Computed values

Q: What does PET-MAD-S 1.6 (machine-learned potential) give for orthorhombic AlGeLaZn₂ [Imm2]?
A: The mean atomic volume is 19.5 A^3/atom.

Task: estimate the EAM (force field) result for Ti2CuAg3 [P-6m2].
Answer: mean atomic volume 17.0 A^3/atom

Task: estimate the N12 result for TaNb2Mo2Rh [I4mm] (at 16 GPa).
Answer: mean atomic volume 15.3 A^3/atom

Task: estimate the r2SCAN result for tetragonal AgGaHg₂S₄ [I4̄2m].
Answer: mean atomic volume 23.7 A^3/atom

Task: estimate the BEEF-vdW result for MgScZn [P-62m].
Answer: mean atomic volume 20.2 A^3/atom

Task: estimate the MACE-MPA-0 (machine-learned potential) result for orthorhombic As₂MgSr₂ [Cmc2₁].
Answer: mean atomic volume 28.9 A^3/atom

Task: estimate the GFN1-xTB (tight binding) result for orthorhombic CGeSi₂ [Pmm2] (uniaxial strain ∥ [010]: -2.25%).
Answer: mean atomic volume 16.8 A^3/atom

Task: estimate the PBEsol result for LaCO [C2/m].
Answer: mean atomic volume 16.7 A^3/atom

Q: What does LDA give for perovskite potassium magnesium fluoride [Pm3̄m]?
A: The mean atomic volume is 12.2 A^3/atom.
Measurements on it find a volume of 12.70 Å³/atom (diffraction).

Task: estimate the r2SCAN result for In2GaAlSe4 [C2].
Answer: mean atomic volume 28.1 A^3/atom

Q: What does PET-OMat-S (machine-learned potential) give for rhombohedral AlBiO₆Zn₂ [R3]?
A: The mean atomic volume is 11.4 A^3/atom.

Q: What does r2SCAN give for HgZn3Se2Te2 [P3m1] (-1.5% uniaxial strain along [11-20])?
A: The mean atomic volume is 27.0 A^3/atom.

Q: What does r2SCAN give for ZrWN2 [P-6m2]?
A: The mean atomic volume is 12.8 A^3/atom.

Task: estimate the PET-MAD-S 1.6 (machine-learned potential) result for tetragonal N₂SiSr [I4̄2d].
Answer: mean atomic volume 13.1 A^3/atom
When N2SiSr (P21/c) is measured, the volume is 13.81 Å³/atom (diffraction).

Q: What does LDA give for rhombohedral Ge₂Sn₃ [R3m] (+3% isotropic strain within the (0001) plane)?
A: The mean atomic volume is 29.8 A^3/atom.

Task: estimate the r2SCAN result for CaTiF6 [Fm-3m] (+2% uniaxial strain along [110]).
Answer: mean atomic volume 17.5 A^3/atom
Experiment gives unstrained CaTiF6 (R-3m) a volume of 16.99 Å³/atom (diffraction).